Simulation summary

## Ag2GaAlO4 in P-3m1, No. 164, temperature: 300, carriers: holes, doping: 19
DFT-r2SCAN results
hole mobility μ_h at 300 K along the second-highest-mobility axis (AMSET): 12 cm2/V·s
POP share of the total hole scattering rate at 300 K (pure crystal): 50 %
hole POP scattering rate at 300 K (undoped crystal): 41.4 per ps
AMSET-calculated mobility at 300 K for a hole concentration of 10¹⁹ cm⁻³: 7 cm2/V·s
AMSET electrical conductivity at 300 K for a hole concentration of 10¹⁹ cm⁻³: 11 S/cm
AMSET best-axis power factor S²σ at optimal hole doping at 300 K: 83.4 μW/(cm K²)

## Mg30CdZnO32 in P4/mmm, No. 123
DFT-HSE06 results
calculated bandgap: 5.73 eV

## Ba2V5O9 in P4/mmm, No. 123
DFT-PBEsol results
largest local moment: 0.06 μ_B
saturation magnetization: 0.00 T
abs((N_↑ − N_↓)/(N_↑ + N_↓)) at E_F: 2 %

## Zr4PtGa in I422, No. 97, (001) surface
DFT-r2SCAN results
surface formation energy: 1.79 J/m^2

## Sr24Ca7SnO32 in R3m, No. 160
PBE0 results
calculated bandgap: 4.24 eV

## NiCd in P4/mmm, No. 123
DFT-r2SCAN results
K_0: 131 GPa

## Au3F8 in P21/c, No. 14
r2SCAN+rVV10 results
volume: 14.0 Å^3/atom
measured: volume = 14.71 Å³/atom (diffraction)

## Mn4Co8Ga3Ge in R-3m, No. 166
DFT-r2SCAN results
remark: the magnetic order is undecided
largest local moment: 3.02 μ_B
saturation magnetization: 1.15 T
abs((N_↑ − N_↓)/(N_↑ + N_↓)) at E_F: 40 %
energy by which FM order is favored over the best competing order: 1 meV per magnetic atom

## Pb2CdI6 in P-31m, No. 162
DFT-HSE06 results
calculated bandgap: 3.05 eV

## Na2HoMoO4(AsO4) in Ibca, No. 73
DFT-r2SCAN results
remark: 4f levels left out
calculated bandgap: 4.66 eV

## BiCuO2 in P21/m
rev-vdW-DF2 results
crystallographic density D_x: 7.71 g/cc
ΔE vs. competing phases: 15 meV per atom

## Hf6Pb2Si in P-62m, No. 189
DFT-r2SCAN results
calculated bandgap: 0.00 eV

## MoCoB in Pnma, No. 62
DFT-r2SCAN results
volume: 10.1 Å^3/atom
measured: volume = 10.39 Å³/atom (diffraction)

## rock-salt PbSe in Fm-3m, No. 225
the study of doping limits (r2SCAN, against HSE06's band edges) results
CBM energy minus n-type Fermi-level pinning energy: -0.26 eV
p-type pinning energy relative to the VBM: -0.57 eV

## Pu2BeSi3 in Fmmm, No. 69
DFT-r2SCAN results
K_0: 94 GPa

## BaHo2O4 in Pnma, No. 62
DFT-r2SCAN results
ΔH_f: -3.64 eV per atom